First-principles data

Y3H5Se (space group P4/nmm, #129); r2SCAN+rVV10; net moment 0.00 μB/atom
MoNiB (space group Cmcm, #63); DFT (r2SCAN); volume 10.4 Å³/atom
Cs2LiYF6 (space group Fm-3m, #225); hybrid DFT (HSE06); theoretical least direct gap 9.65 eV
NaSrPd4 (space group Cmmm, #65); DFT (LDA); volume 19.2 Å³/atom
Ba2MnFeO6 (space group Amm2, #38), gap: HSE06, wavelength: 589, thickness: 500; an independent-particle absorption spectrum (r2SCAN+U, shifted to HSE06's gap); theoretical height of the onset of absorption above the band gap 0.09 eV; refractive index at 589 nm 2.83; birefringence at 589 nm 0.670
LiGe2N3 (space group Cc, #9); DFT (r2SCAN); binding energy of a hydrogen-like donor 50.96 meV; orbital radius of a hydrogen-like donor 15.5 Å; static permittivity that screens a point charge 9.1
BiTeI (space group P3m1); hybrid DFT (HSE06); theoretical least direct gap 1.73 eV; vs expt.: BiTeI (P-3m1): band gap 0.38 eV
LaRhZn (space group Pnma, #62); DFT (r2SCAN); density 8.29 g/cm³; energy above competing phases 6 meV/atom; cohesive energy 4.30 eV/atom; states at Fermi level 0.49 per eV per atom
CdAl2Se4 (space group I-42m, #121); r2SCAN+rVV10; net moment 0.00 μB/atom
H2N–Si–S–Si–Br surface dimer; VASP (PBE, initial state); Si 2p shift of the right atom 1.18 eV
LaPt2Ge2 (space group P4/nmm), (201) surface; DFT (r2SCAN); surface energy 1.17 J/m2
Mg2SiO4 (space group Fd-3m, #227); DFT (r2SCAN); shear modulus 129 GPa; Young's modulus 316 GPa; vs expt.: shear modulus 119 GPa (ringwoodite); Mg2SiO4 (Pnma): Young's modulus 198 GPa (296 K, from the bulk modulus and Poisson's ratio measured by Chung)